Simulation summary

PBE gives the (001) surface of CaMgH4 (P21/m) (12.0 Å film) an ionization potential (IP) of 4.9 eV.

r2SCAN predicts that an atomically thin sheet of WMoO6 (Amm2) (number of layers: 1) (remark: doubtful) has an ionization potential (IP) of 8.3 eV.

PBE+D3(BJ) gives a sheet of Ga2SeS (R3m) (2 layers) (remark: doubtful) an ionization potential (IP) of 5.4 eV.

HSE06@PBE predicts that the LiAgF2 (11-20) surface (P63/mmc) (7.3 Å slab) has an ionization potential (IP) of 7.7 eV.

PBEsol predicts that the GaVC2 (11-20) surface (P63mc) (6.6 Å slab) has an ionization potential (IP) of 4.3 eV.

LDA predicts that the SnSiO4 (010) surface (Cmmm) (12.9 Å slab) has an ionization potential (IP) of 7.6 eV.

LDA predicts that a sheet of Bi5SbTe9 has an ionization potential (IP) of 5.5 eV.

PBE0@PBE gives a sheet of SnPtS4 (C2/m) (3 layers) an ionization potential (IP) of 7.0 eV.

HSEsol predicts that the (11-20) surface of Al2PSb (P3m1) (6.1 Å film) has an ionization potential (IP) of 5.5 eV.

PBE gives the AlB2N3 (010) surface (Cm) (7.9 Å slab) an ionization potential (IP) of 5.1 eV.

r2SCAN gives the (10-10) surface of MgCd2Zn3O6 (P31m) (5.1 Å film) an ionization potential (IP) of 5.8 eV.

PBE0@PBE gives the orthorhombic magnesium germanium nitride (010) surface (Pna21) (13.3 Å slab) an ionization potential (IP) of 6.8 eV.

HSE06@PBE gives the matlockite PbFCl (100) surface (6.0 Å slab) an ionization potential (IP) of 6.8 eV.

revTPSS predicts that an atomically thin sheet of ScSbTe3 has an ionization potential (IP) of 5.2 eV.

r²SCAN+D3(BJ) gives an atomically thin sheet of 2H β-gallium selenide (number of layers: 1) an ionization potential (IP) of 6.1 eV. When GaSe (P-6m2) is measured, the ionisation energy is 5.4 eV (ultraviolet photoemission in ultrahigh vacuum).

MS2 predicts that the HfSnO4 (100) surface (Cmmm) (16.9 Å slab) has an ionization potential (IP) of 7.5 eV.

LDA gives the (110) surface of orthorhombic tridymite (SiO2) (C2221) (13.2 Å film) an ionization potential (IP) of 6.4 eV. When SiO2 (amorphous) is measured, the ionisation energy is 9.4 eV.

rev-vdW-DF2 predicts that a sheet of α-SnSe (Pnma) (2 layers) has an ionization potential (IP) of 4.5 eV. Experiment gives SnSe (orthorhombic (GeS-type, Pnma)) an ionisation energy of 4.92 eV ((100) face, XPS secondary cut-off).

HSE06 gives the (11-20) surface of CdHgSSe (R3m) (6.5 Å film) an ionization potential (IP) of 6.2 eV.

rev-vdW-DF2 gives an atomically thin sheet of BiSbSeTe2 (P2/m) (number of layers: 1) an ionization potential (IP) of 5.3 eV.

revPBE+D3(BJ) gives the CuPt-ordered AlGaAs2 (11-20) surface (12.2 Å slab) an ionization potential (IP) of 5.0 eV.

PBE+D3(BJ) gives the InGa2P3 (11-20) surface (P3m1) (5.9 Å slab) an ionization potential (IP) of 5.2 eV.

r2SCAN predicts that the Ga3AlN2P2 (010) surface (Cm) (5.3 Å slab) has an ionization potential (IP) of 5.6 eV.

optB88-vdW predicts that a sheet of InSe (R3m) (2 layers) has an ionization potential (IP) of 5.8 eV.